We ran GFN1-xTB (tight binding) on SiSn (R-3m) and found that its arithmetic mean of the Voigt and Reuss shear moduli is 15.79 GPa, its polycrystalline Young's modulus (Hill) is 43.07 GPa, its single-crystal elastic constant C11 is 69.81 GPa, its single-crystal elastic constant C12 is 42.24 GPa, its single-crystal elastic constant C13 is 36.68 GPa and its single-crystal elastic constant C33 is 109.7 GPa.
We ran optB86b-vdW on orthorhombic CoPt$_{2}$Ni (Cmmm) (remark: not the ground state) and found that its total magnetic moment per atom is 0.00 μ_B/atom.
When orthorhombic WMo$_{3}$N$_{4}$ (Imm2) (uniaxial [001] strain of -3.6%) is calculated with DFT-LDA, the lattice parameter along the a axis is 2.860 Å, the lattice parameter b is 11.40 Å, the unit cell dimension c is 4.734 Å, the ρ is 11.35 g/cm3, the mean nearest-neighbour (NN) spacing is 2.128 Å and the shortest Mo–neighbor distance in the first coordination shell is 2.125 Å.
When orthorhombic MnFePtNi (Pmmm) ((100)-plane biaxial strain: -1%) is calculated with DFT (PBEsol) (remark: not the ground state), the total magnetic moment per atom is 1.38 μ_B/atom.
When hexagonal BN (P$\bar{6}$m2) is calculated with GFN1-xTB (tight binding), the lowest zone-center optical phonon frequency (negative if imaginary) is 10.58 1/cm.
We ran WC on orthorhombic Cu$_{2}$MnSn (Cmcm) ((100)-plane biaxial strain: -1.5%) and found that its total magnetic moment per atom is 0.88 μ_B/atom. Experiment gives unstrained Cu2MnSn (Fm-3m) a saturation moment per atom of 1.02 μB (printed as average moment per Mn atom).
We ran r2SCAN meta-GGA on zinc-blende InP (F-43m) (+1.2% biaxial strain in the (001) plane) and found that its computed E$_{gap}$ is 0.95 eV. Measurements on unstrained InP (cubic (-43m), F-43m) find a band gap of 1.35 eV.
When orthorhombic BaSrHfZrO$_{6}$ (Pmmm) is calculated with DFT (PBE) (remark: doubtful: it includes the strain energy of another functional's geometry), the ΔH$_{f}$ is -3.34 eV per atom.
We ran r2SCAN meta-GGA on monoclinic TaNbW$_{2}$As$_{8}$ (Cm) ((100)-plane biaxial strain: -1%) and found that its DOS near E$_{F}$ (about ±0.4 eV) is 0.308 states/eV per atom, its elastic strain energy is 3.141 meV/atom and its mean in-plane stress (negative in compression) is -2.950 GPa.
When HfSn3O8 (I-42m) (at 5 GPa) is calculated with HSE06@PBE, the computed E$_{gap}$ is 3.56 eV.
We ran rev-vdW-DF2 on 2H-MoTe2 (P63/mmc) (+2% uniaxial strain along [11-20]) and found that its cell volume per atom is 25.6 A^3/atom. Experiment gives unstrained MoTe2 (P63/mmc) a volume of 24.96 Å³/atom (diffraction).
We ran SevenNet-0 (machine-learned potential) on TiTaNbC3 (P-3m1) (at 4 GPa) and found that its cell volume per atom is 10.8 A^3/atom.
We ran rVV10 on orthorhombic Zr$_{2}$TaNbN$_{4}$ (Pmm2) and found that its DOS near E$_{F}$ (about ±0.2 eV) is 0.344 states/eV per atom.
We ran GW (G₀W₀@PBE) on orthorhombic GeHfO$_{4}$ (Cmmm) and found that its computed minimum direct energy gap is 3.061 eV.
We ran DFT (PBE) on orthorhombic ErMnCu$_{4}$Sn (Pnma) and found that its ΔH$_{f}$ is -0.14 eV per atom.
We ran PBE+D3(BJ) on β-InSe (P63/mmc) and found that its lowest zone-center optical phonon frequency (negative if imaginary) is 17.24 1/cm.
When a sheet of CoBrCl (biaxial in-plane strain ε = +1.5%) is calculated with HSEsol, the total magnetic moment per atom is 1.00 μ_B/atom.
We ran WC on NaAlSi (P4/nmm) and found that its ΔH$_{f}$ is -0.11 eV per atom.
When trigonal Ga$_{2}$CO (P3m1) (uniaxial [11$\bar{2}$0] strain of -1.5%) is calculated with DFT (PBE), the DOS near E$_{F}$ (about ±0.2 eV) is 0.117 states/eV per atom.
When YNbO4 (P-4m2) is calculated with DFT (PBEsol) (remark: without LO-TO splitting), the top zone-centre optical mode is 649 1/cm. Experiment gives YNbO4 (M fergusonite (monoclinic), C2/c) a highest zone-centre phonon of 815 cm⁻¹ (powder, Raman-active modes only, Raman spectroscopy).
We ran DFT (PBEsol) on orthorhombic Pb$_{2}$SbVO$_{6}$ (Amm2) and found that its ΔH$_{f}$ is -1.60 eV per atom.
We ran PET-OMat-S (machine-learned potential) on tetragonal BaSrTa$_{2}$O$_{6}$ (P4/mmm) and found that its lowest zone-center optical phonon frequency (negative if imaginary) is 60.46 1/cm.
We ran r²SCAN+D3(BJ) on monoclinic GaAl$_{2}$As$_{3}$ (Cm) (remark: doubtful: it includes the strain energy of another functional's geometry) and found that its E − E(Cm order, 39% unlike pairs) is 0.824 meV/atom.
When HfZrSn2Se8 (C2) (-3% biaxial strain in the (010) plane) is calculated with DFT (PBEsol), the elastic strain energy is 2.526 meV/atom and the mean in-plane stress (negative in compression) is -0.428 GPa.
When rhombohedral Ta$_{5}$RuN$_{6}$ (R3) (at 6 gigapascals) is calculated with DFT (PBEsol), the computed E$_{gap}$ is 0.00 eV.
When orthorhombic Al$_{2}$TeS (Fmmm) is calculated with r2SCAN meta-GGA, the ΔH$_{f}$ is -0.38 eV per atom.
We ran TPSS on orthorhombic Y$_{2}$GaAlN$_{4}$ (Cmmm) (remark: doubtful: it includes the strain energy of another functional's geometry) and found that its relative energy vs. P2/m ordering is 109.1 meV/atom.
When monoclinic MnSnTa$_{2}$O$_{8}$ (C2/m) (spin-unpolarized) is calculated with DFT (PBEsol), the cell volume per atom is 13.3 A^3/atom.
We ran DFT (PBE) on trigonal AlBN$_{2}$ (P3m1) and found that its computed minimum direct energy gap is 4.853 eV.
When tetragonal Mn$_{2}$CoNi (P4/mmm) is calculated with DFT-LDA, the ΔH$_{f}$ is 0.19 eV per atom.
We ran PET-MAD-S 1.6 (machine-learned potential) on trigonal NiMoAl$_{10}$ (P312) and found that its cell volume per atom is 14.8 A^3/atom.
When monoclinic InCu$_{7}$O$_{4}$ (C2/m) is calculated with revPBE, the computed minimum direct energy gap is 0.651 eV.